With SevenNet-0 (machine-learned potential), we obtain for orthorhombic silver indium gallium selenide Ag2InGaSe4 (space group P2221, no. 17) (2:2 superlattice) a B_0 of 44 GPa. With DFT (PBE), we obtain for HfMoN2 (space group P-3m1) an atomic volume of 11.0 Å3/atom. Calculations on trigonal sodium lithium aluminum sulfide NaLiAl2S4 (space group P3m1, no. 156) (1:1 superlattice) with PBE+D3(BJ) (remark: doubtful: the gap is so narrow that the bands may be crossed or inverted) yield a theoretical energy gap of 0.10 eV. Calculations on an atomically thin sheet of IrO2 (iridium(IV) oxide) (bilayer, parallel stacking, O over O) with LDA (VWN) yield a mean density of states in a window of roughly ±0.2 eV centred on E_F of 0.827 states/eV per atom. With DFT (PBE), we obtain for orthorhombic Cs-K-Na-Au compound CsKNa2Au4 (space group Pmmm, no. 47) (1:1 superlattice) a mean density of states in a window of roughly ±0.4 eV centred on E_F of 0.144 states/eV per atom, a Voigt–Reuss–Hill shear modulus of 10.05 GPa and a Hill Young's modulus E_H of 25.51 GPa. With rVV10, we obtain for an atomically thin sheet of Bi2GeSeTe3 (two monolayers stacked with a 180° twist, selenium above deeper-lying tellurium) a theoretical energy gap of 0.00 eV. With B3LYP, we obtain for orthorhombic CuGaSSe (space group I212121, no. 24) (1:1 superlattice) a theoretical energy gap of 1.83 eV. In the lab, CuGaSSe (I-42d) shows an optical gap of 1.92 eV (absorption). With DFT (PBEsol), we obtain for cubic gallium zinc antimonide GaZnSb (space group F-43m, no. 216) a mean density of states in a window of roughly ±0.4 eV centred on E_F of 0.293 states/eV per atom and a largest normal-mode wavenumber at the simulation cell's Brillouin-zone center of 140.9 1/cm. With DFT (PBE), we obtain for hexagonal CCrFeN (space group P-6m2, no. 187) (3:3 superlattice) an atomic volume of 9.7 Å3/atom. Calculations on orthorhombic Fe2NbRu2Sc2Ta (space group Pma2, no. 28) (2:2 superlattice) with SevenNet-l3i5 (machine-learned potential) yield an atomic volume of 15.5 Å3/atom. Calculations on monoclinic platinum palladium telluride PtPdTe4 (space group P2/m, no. 10) with PBE+D3(BJ) yield an E_f of -0.37 eV/atom. With HSE06@PBE, we obtain for an atomically thin sheet of InSe (indium(II) selenide) (bilayer, 180° twist, Se on top of In) a theoretical direct gap E_g,dir of 1.717 eV. Calculations on Zn2TeS (space group Cm) with r2SCAN meta-GGA yield an E_f of -0.70 eV/atom. Calculations on BaCaZr2O6 (space group Amm2) with DFT (PBEsol) yield an atomic volume of 14.3 Å3/atom. With DFT (PBE), we obtain for Zn2SSe (space group P-4m2) a theoretical energy gap of 1.69 eV. Calculations on WO3 (space group P4/nmm) with DFT (PBEsol) yield an atomic volume of 13.9 Å3/atom. Experimentally, WO3 (P4/nmm) has a volume of 13.83 Å³/atom (diffraction). With vdW-DF-cx, we obtain for triclinic B4CoFePdPt (space group P1, no. 1) (2:2 superlattice) (remark: doubtful: it includes the strain energy of another functional's geometry) an E_f of -0.22 eV/atom. With optB86b-vdW, we obtain for an atomically thin sheet of NbOS (2L, θ = 0°, O-over-hollow registry) a mean density of states in a window of roughly ±0.2 eV centred on E_F of 1.199 states/eV per atom. Calculations on an atomically thin sheet of MnS2 (manganese disulphide) (bilayer, parallel stacking, S over S) with PBE+D3(BJ) yield a WF of 5.69 eV. With DFT (PBE), we obtain for tetragonal Fe2GeSiTm (space group I4mm, no. 107) (1:1 superlattice) a volumetric mass density of 8.152 g/cm3, a nearest-neighbor distance averaged over all atoms of 2.449 Å, an a-axis length of 3.932 Å, a lattice parameter c of 10.05 Å, a mean Ge–neighbor distance (5 nearest neighbors) of 2.403 Å and a mean Si–neighbor distance (5 nearest neighbors) of 2.334 Å. With PBE+D3(BJ), we obtain for an atomically thin sheet of ordered In0.5Ga0.5S an E_f of -0.57 eV/atom. Calculations on trigonal Ru-Cu compound Ru2Cu (space group P-3m1, no. 164) with DFT (PBEsol) yield a mean density of states in a window of roughly ±0.4 eV centred on E_F of 1.028 states/eV per atom. Calculations on an atomically thin sheet of ordered InTe0.5Se0.5 (bilayer, 180° twist, Se on top of In) with HSE06 hybrid DFT yield a theoretical energy gap of 1.54 eV. With r2SCAN meta-GGA, we obtain for orthorhombic CMo2NTi2 (space group Imm2, no. 44) an E_f of -0.70 eV/atom. With DFT (PBE), we obtain for tetragonal ordered BaTe0.5Se0.5 (space group P4/nmm, no. 129) (4:4 superlattice) a hole effective mass (harmonic mean over directions) of 0.398 m_0. With r2SCAN meta-GGA, we obtain for orthorhombic Y-Mn-Co compound YMnCo (space group Imma, no. 74) a total magnetic moment per atom of 1.20 μB per atom. Calculations on cubic RbCl (rubidium chloride) (space group Pm-3m, no. 221) with r2SCAN+D3(BJ) yield a B_0 of 22 GPa. In experiments on RbCl (Pm-3m), the bulk modulus is 19.9 GPa (extrapolated to zero pressure, where this structure is unstable, at 300 K, by x-ray diffraction under compression, on a polycrystal). With DFT (PBE), we obtain for tetragonal rubidium tin cadmium iodide Rb2SnCdI6 (space group P4/m, no. 83) an E_f of -1.05 eV/atom. Calculations on hexagonal magnesium zinc copper oxide Mg2ZnCuO4 (space group P-6m2, no. 187) (2:2 superlattice) with DFT (PBEsol) yield a volumetric mass density of 4.556 g/cm3, a nearest-neighbor distance averaged over all atoms of 2.013 Å, an a-axis length of 3.487 Å, a lattice parameter c of 16.72 Å, a mean Zn–neighbor distance (5 nearest neighbors) of 2.059 Å and a mean Cu–neighbor distance (5 nearest neighbors) of 2.028 Å. Calculations on orthorhombic AlAsGaP (space group Pmm2, no. 25) (1:1 superlattice) with DFT (PBEsol) yield a mean As–neighbor distance (4 nearest neighbors) of 2.438 Å. With PET-OMAD-S (machine-learned potential), we obtain for tetragonal Ir-Pd compound IrPd (space group P4/mmm, no. 123) (1:1 superlattice) a B_0 of 276 GPa. With r2SCAN meta-GGA, we obtain for TaWMo2As2P2 (space group Pm) (1 + 1 superlattice) a volumetric mass density of 10.23 g/cm3, a nearest-neighbor distance averaged over all atoms of 2.487 Å, an a-axis length of 5.723 Å, a b of 3.294 Å, a lattice parameter c of 6.618 Å and a ∠(a, c) of the conventional cell of 90.02 °.